DFT results

BiInS3 (Cmc21); r²SCAN+D3(BJ); formation energy from the elements: -0.6 eV per atom
ordered ZrTe<sub>0.25</sub>Se<sub>0.75</sub> (I4mm, #107); r²SCAN+D3(BJ)-ATM; formation energy from the elements: -1.3 eV per atom
LiZrAsO<sub>5</sub> (C2/c, #15); SevenNet-0 (machine-learned potential); formation energy from the elements: -2.3 eV per atom
LaScP2 (R-3m); LAK; near-Fermi-level density of states (DOS, window half-width ≈ 0.2 eV): 0.054 states/eV per atom
TiTaCu (P4/nmm, #129); GGA-PBEsol; formation energy from the elements: -0.1 eV per atom
B<sub>7</sub>N<sub>4</sub>P<sub>3</sub> (I-4m2, #119), pressure: 4.5 GPa; GGA-PBEsol; wavenumber of the lowest-lying optical phonon at the Brillouin zone centre (negative if imaginary): 187.8 cm^-1; average κ<sub>L</sub> at 300 K: 132.3 W/(m·K); lattice thermal conductivity perpendicular to the c axis at 300 K: 161.0 W/(m·K); average lattice thermal conductivity of the isotopically pure crystal at 300 K: 144.0 W/(m·K)
InGa5As5Sb (P3m1); DFT-LDA; formation energy from the elements: -0.2 eV per atom
MoRhCu<sub>2</sub> (P4/mmm, #123); PET-MAD-S 1.6 (machine-learned potential) (remark: without LO-TO splitting); highest Γ-point phonon frequency: 217 cm^-1
BaAuSn<sub>3</sub> (I4mm, #107); r²SCAN+rVV10; V/N: 28 Å^3/atom; vs lab value: volume 27.75 Å³/atom (293 K, diffraction)
ScCuNiSn (F-43m); GGA-PBEsol; formation energy from the elements: -0.5 eV per atom
Sb2CrO2S3 (I4/mmm); BEEF-vdW; magnetic moment: 0.3 Bohr magnetons per atom
Li<sub>2</sub>PbGeS<sub>3</sub>Se (Cm, #8), ε<sub>biax</sub> = +2% in the (010) plane; r2SCAN meta-GGA; distance from Li to its farthest first-shell neighbor: 2.591 Å; ε<sub>⊥</sub> (normal to the (010) plane): -1.285 %
ZrNbSb (I4/mmm), +2% biaxial strain in the (100) plane; OFR2; theoretical band-gap energy: 0.0 eV
WSi (P4/nmm, #129), [100] axis strained uniaxially by +1%; GGA-PBEsol (remark: without LO-TO splitting); highest Γ-point phonon frequency: 383 cm^-1
Ca<sub>2</sub>PtAu (P4/mmm, #123); r2SCAN meta-GGA; electron-phonon resistivity at 300 K: 12 μΩ-cm
Nb<sub>2</sub>Pb (I4/mmm, #139); SevenNet-0 (machine-learned potential); elastic stiffness constant C<sub>44</sub>: 48.62 GPa; VRH Poisson's ratio: 0.371; polycrystalline longitudinal sound velocity: 4.053 km/s; S-wave velocity of the polycrystalline material: 1.837 km/s; elastic-constant Debye temperature T<sub>D</sub>: 225.9 K
CaPbF<sub>6</sub> (calcium hexafluoroplumbate) (R-3, #148); SevenNet-l3i5 (machine-learned potential); V/N: 13 Å^3/atom
In2AlAsSb2 (P3m1), +2% biaxial strain in the (0001) plane; r²SCAN+SOC; strain energy per atom: 7.830 meV/atom; mean in-plane stress (negative in compression): 1.970 GPa
ordered Ti<sub>3</sub>Al<sub>0.5</sub>In<sub>0.5</sub>N (Fm-3m, #225); HISS; V/N: 14 Å^3/atom
CuAgB2S2Se2 (C2); HSE06 hybrid DFT; theoretical band-gap energy: 2.6 eV
YLuNi<sub>2</sub>Sb<sub>2</sub> (P-4m2, #115), superlattice with 1/1 periodicity; r2SCAN meta-GGA (remark: doubtful); average electron effective mass: 0.70 m₀
Al4NP3 (Amm2), on the lattice of Ga4NP3; r2SCAN meta-GGA; ⟨d<sub>NN</sub>⟩: 2.155 Å; mean radius of the first coordination shell around the aluminum site: 2.223 Å
KNa<sub>2</sub>TlBrCl<sub>3</sub> (Pm, #6), ε<sub>biax</sub> = +3% in the (001) plane; HSE06 hybrid DFT; distance from Br to its farthest first-shell neighbor: 3.286 Å; ε<sub>⊥</sub> (normal to the (001) plane): -2.679 %
BeInAlTeSe<sub>3</sub> (P1, #1); GGA-PBEsol; V/N: 25 Å^3/atom
DyNi2O6 (P-31m); CHGNet 0.3.0 (machine-learned potential) (remark: without LO-TO splitting); highest Γ-point phonon frequency: 638 cm^-1
Li<sub>2</sub>SiSSe<sub>2</sub> (Imm2, #44); GGA-PBEsol (remark: without LO-TO splitting); highest Γ-point phonon frequency: 484 cm^-1
FeNi4 (Immm); PET-OMat-S (machine-learned potential); wavenumber of the lowest-lying optical phonon at the Brillouin zone centre (negative if imaginary): 118.6 cm^-1
Nb2TiSiC4 (P3m1), +1.5% shear strain between [1-100] and [0001]; LAK; near-Fermi-level density of states (DOS, window half-width ≈ 0.2 eV): 0.438 states/eV per atom
FePtAl<sub>2</sub> (P4/mmm, #123); GGA-PBEsol; incompressibility: 201 GPa
CaMgAu<sub>2</sub>Si (I-4m2, #119); r2SCAN meta-GGA; near-Fermi-level density of states (DOS, window half-width ≈ 0.2 eV): 0.489 states/eV per atom; orientationally averaged unscreened plasma frequency: 5.398 eV; Drude plasma frequency for light polarized in the basal plane: 5.372 eV; Drude plasma energy ħω_p along the c axis: 5.450 eV; directionally averaged resistivity–mean free path product: 12.05 10⁻¹⁶ Ω m²; resistivity–mean free path product in the basal plane: 11.54 10⁻¹⁶ Ω m²
Ti<sub>2</sub>Ta<sub>2</sub>C<sub>3</sub> (C2/m, #12); HSE06 hybrid DFT; theoretical band-gap energy: 0.0 eV
Au<sub>3</sub>Zn (P-6m2, #187); optB88-vdW; V/N: 17 Å^3/atom; vs lab value: Au3Zn (Cmce): volume 16.26 Å³/atom (diffraction)